r2SCAN+U predicts that Lu3Ga3Cr2O12 (space group Ia-3d) has a largest atomic moment of 2.46 μB, a magnetisation of 0.00 T and a lead of parallel spins over the best other order of -1 meV per magnetic atom. r²SCAN gives Sc2ZnGa (space group Amm2) a net magnetic moment of 0.2 μB/atom. r2SCAN+U gives CsFe3O6 (space group P312) (remark: the magnetic order is undecided) a largest atomic moment of 3.95 μB, a magnetisation of 0.22 T and a lead of parallel spins over the best other order of -29 meV per magnetic atom. GGA-PBE gives CsRh2P2 (space group I4/mmm) a volume of 23 Å³/atom. GGA-PBE predicts that nitratine (NaNO3) (space group R-3c) has a bulk modulus of 25 GPa. As measured, it has a bulk modulus of 26.7 GPa. diffusion Monte Carlo on cohesion (with LDA's fixed nodes, against r2SCAN+rVV10) gives KBaSb (space group P-62m) a correction by diffusion Monte Carlo to the cohesive energy of -0.19 eV per atom. PBE0 gives KSc(SO4)2 (space group C2) a net magnetic moment of 0.0 μB/atom. HSE predicts that B3 BeSe has a calculated band gap of 3.5 eV. As measured, it has a band gap of 4.3 eV (adamantine, 300 K). r²SCAN predicts that LiY2CuGe2 (space group P21/m) has a density of 5.65 g/cm³, an energy above competing phases of 22 meV/atom, a cohesive energy of 4.35 eV/atom and a states at Fermi level of 0.15 per eV per atom. r²SCAN predicts that NaAgF4 (space group I4/mcm) has a volume of 13 Å³/atom. Measurements on it find a volume of 13.50 Å³/atom (diffraction). r2SCAN+rVV10 predicts that BaPdCl6 (space group R-3m) has a formation energy of -1.5 eV/atom. r²SCAN predicts that Sr2Mg2ON2 (space group R-3m) has a density of 4.20 g/cm³, an energy above competing phases of 0 meV/atom and a cohesive energy of 4.25 eV/atom. HSE predicts that xenotime-type ScAsO4 has a calculated band gap of 6.0 eV. r2SCAN+U gives Tl4Cr8O25 (space group P1) a volume of 16 Å³/atom. r²SCAN predicts that Li2Si2O5 (space group C2/c) has a shear modulus of 43 GPa and a Young's modulus of 103 GPa. When Li2Si2O5 (Ccc2) is measured, the Young's modulus is 122 GPa (polycrystal, 295 K, ultrasonic resonance). When Li2Si2O5 (amorphous) is measured, the shear modulus is 30 GPa. r²SCAN gives BiO2 (space group C2/c) a density of 9.34 g/cm³, an energy above competing phases of -1 meV/atom and a cohesive energy of 3.75 eV/atom. r²SCAN gives KCrTi3O8 (space group Cm) a net magnetic moment of 0.0 μB/atom. HSEsol predicts that Na2AuP (space group Cmcm) has a calculated least direct gap of 0.73 eV and a density of 5.39 g/cm³. r²SCAN gives PbMgF6 (space group R-3) a density of 5.22 g/cm³, an energy above competing phases of -34 meV/atom and a cohesive energy of 3.98 eV/atom. DD-r2SCANH with spin-orbit coupling gives Sr3Lu2O6 (space group R-3c) an excess of the least direct gap over the band gap by DD-r2SCANH of 0.00 eV. an optimally tuned hybrid (PBE-based) gives Rb2LiVO4 (space group Cmc21) a tuned share of exact exchange at short range of 24.0 % and a spread of the Wannier function that it's tuned on of 1.22 Å². r²SCAN predicts that NaMn2AcO6 (space group Fm-3m) has a bulk modulus of 199 GPa. r²SCAN predicts that UNi2Si2 (space group I4/mmm) has a calculated band gap of 0.0 eV. Experimentally, UNi2Si2 (I4/mmm) has a band gap of 0 eV (ThCr2Si2 type, a metal, no gap). r²SCAN predicts that CuZn (space group Cmmm) has a bulk modulus of 134 GPa. Measurements on CuZn (Pm-3m) find a bulk modulus of 116.2 GPa (298 K, adiabatic).